DFT results

Within PBEsol, CdZnSc4O8 (F-43m) is found to have a formation energy of -2.95 eV/atom.
Within PET-OMat-S (machine-learned potential), Ba2SnTiO6 (Amm2) (+3% axial strain along [010] at fixed cross-section) is found to have an energy relative to the unstrained cell of 7.991 meV/atom and a uniaxial stress, positive in tension of 5.792 GPa.
Mg3CdO4 (Pm-3m) (-1.5% biaxial strain parallel to (111), zero out-of-plane strain) was studied in r2SCAN, where its mean electron effective mass equals 0.29 m_e.
Ti2IrPtSi4 (Pm) (applied [010]–[100] shear of +0.75%) was studied in PBEsol, where its theoretical band gap equals 0.00 eV.
InGaAlP3 (Cm) (uniaxial [010] strain of -4.5%) was studied in r2SCAN, where its volume equals 21.5 Å³/atom.
TaVO5 (P21/m) (-2% uniaxial strain along [100]) was studied in HSEsol, where its theoretical smallest direct gap equals 3.118 eV.
In the lab, MnFe2Si (Fm-3m) shows a saturation moment per atom of 0.55 μB (polycrystal, 3 K, vibrating sample magnetometry). Within RPBE, L21 MnFe2Si is found to have a net magnetic moment of 0.75 μB/atom.
AuSbAsCl (P3m1) was studied in PBE+D3(BJ), where its density of states within about 0.2 eV of the Fermi level equals 0.409 states/eV per atom.
Within PET-OMat-S (machine-learned potential), HfMoSe5 (I4mm) (pressurized to 2 GPa) is found to have a volume of 38.6 Å³/atom.
AlB7N8 (Cmm2) was studied in PET-MAD-S 1.6+D3(BJ) (machine-learned potential), where its formation energy equals -1.24 eV/atom.
Within PBE+U, EuCo4Ni6Si2 (P4/nmm) is found to have a largest spin moment on one atom of 6.640 μB.
Within MACE-MPA-0 (machine-learned potential), TiHf3C3N (R3m) is found to have a volume of 11.9 Å³/atom.
A 2D sheet of BiSb3Se2Te4 (in-plane strain: +0.5%, biaxial) was studied in HSE06@PBE, where its ionization energy equals 5.39 eV.
SnPbZrHfO6 (Imm2) (at the lattice parameters of SnPbZrTiO6) was studied in PBEsol, where its mean distance to the nearest neighbour equals 2.082 Å and its mean distance from the Hf site to its 5 nearest neighbours equals 2.008 Å.
Within PBEsol, Ge3Sn (P-3m1) ((0001) in-plane biaxial strain of -0.8%) is found to have a volume of 25.3 Å³/atom.
Within PBE, HfCo2 (Fd-3m) is found to have a density of states within about 0.2 eV of the Fermi level of 1.341 states/eV per atom, a largest spin moment on one atom of 0.006 μB and a spin polarisation near the Fermi level of -39.60 %.